Simulation summary

Sn2Pb6Se5TeS2 (Pm); PBEsol; density: 7.670 g cm⁻³; average nearest-neighbor distance ⟨dNN⟩: 2.935 Å; length of lattice vector a: 8.575 Å; unit cell dimension b: 4.278 Å; unit-cell edge length c: 12.20 Å; angle between the a and c axes of the conventional cell: 90.32 °
ZrN (P63/mmc), (10-10) surface, 5.5 Å film; rVV10; calculated band-gap energy: 0.00 eV [experiment: bulk ZrN (phase not stated): band gap = 0 eV (metallic, no gap)]
In5AlP6 (P-4m2), neutral In-on-P antisite (site 3 of 3), 24-atom cell; r2SCAN+D4; net magnetic moment of the simulation cell (spin only): 0.000 μ_B; highest spin magnetic moment among all atomic sites: 0.000 μ_B
(11-20) calcium cyanamide surface (R-3m), 9.3 Å thick film; PBE; average nearest-neighbor distance ⟨dNN⟩: 1.528 Å; height difference between the highest and lowest nuclei in the film: 7.308 Å; shortest interatomic distance: 1.233 Å
(100) NbNiAl2 surface (I-4m2), 5.7 Å thick film; r2SCAN (remark: doubtful: it includes the strain energy of another functional's geometry); γ_surf: 2.03 J m⁻²
(001) rock salt zinc oxide surface (Fm-3m), 17.1 Å thick film; PBEsol; average nearest-neighbor distance ⟨dNN⟩: 2.130 Å; height difference between the highest and lowest nuclei in the film: 15.00 Å; shortest interatomic distance: 2.109 Å
ordered Ge1.5Si1.5N4 (Imm2), neutral interstitial nitrogen, relative to the pure elements, supercell of 28 atoms; PBEsol; energy of formation: 5.26 eV
(100) β-gallium(III) oxide surface (C2/m), 18.2 Å thick film; PBE+D3; electron affinity χ: 5.05 eV [experiment: electron affinity = 4 eV (single crystal, (100) face, photoemission spectroscopy)]